CrCo₃ [Pmmn] by MACE-MPA-0 (machine-learned potential) → bulk modulus 222 GPa
TlMgSbBr₆ [P312] by HSE06 → lattice parameter a 7.104 Å, lattice parameter c 7.422 Å, volumetric mass density 4.249 g cm⁻³, mean nearest-neighbour (NN) spacing 2.778 Å, min. Sb–1NN distance 2.808 Å, longest center-to-vertex distance in the Sb coordination polyhedron 2.808 Å
Ag₃TeSe₄ [C2/m] by PET-OMAD-S (machine-learned potential) → GH 18.05 GPa, modulus of elasticity (Hill average) 49.18 GPa, highest zone-center phonon frequency of the computed cell 179.5 cm^-1, E_rel (reference: C2/m ordering, 42% unlike pairs) -0.355 meV atom⁻¹, polycrystalline Poisson's ratio ν (Hill average) 0.362, longitudinal wave velocity of the polycrystalline aggregate 3.356 km s⁻¹
Hg₂Zn₃S₅ [R3m], -3% uniaxial strain along [1-100], other dimensions held by r2SCAN → E_strained − E_unstrained 6.316 meV atom⁻¹, uniaxial stress (tension positive) -2.971 GPa
pyrochlore La₂Zr₂O₇ by MS0 → mean atomic volume 14.3 Å³/atom; vs measured: volume 14.26 Å³/atom (diffraction)
ZrSnPt₃Se₁₀ [P3m1], +1.6% biaxial strain in the (0001) plane by vdW-DF-C09 → DOS within ~0.4 eV of EF 0.218 states/eV per atom
BaCaMnO₄ [I4mm], +1.5% uniaxial strain along [001] by PBEsol → mean atomic volume 13.0 Å³/atom
PdPtNi₂Si₄ [P1] by HSE06 → DOS within ~0.4 eV of EF 0.237 states/eV per atom
SiGeO4 [I-4] by HSE06 → lattice parameter a 5.042 Å, lattice parameter c 7.470 Å, volumetric mass density 2.881 g cm⁻³, mean nearest-neighbour (NN) spacing 1.636 Å, min. Ge–1NN distance 1.728 Å, longest center-to-vertex distance in the Ge coordination polyhedron 1.728 Å
S [P3₂21] by evGW0@r2SCAN → theoretical smallest direct gap 4.406 eV
C₄H₉NO₄Se [Pc] by rVV10 → theoretical bandgap 3.54 eV
V₂Co₃NiSi₆ [R3m] by revTPSS → DOS within ~0.4 eV of EF 0.428 states/eV per atom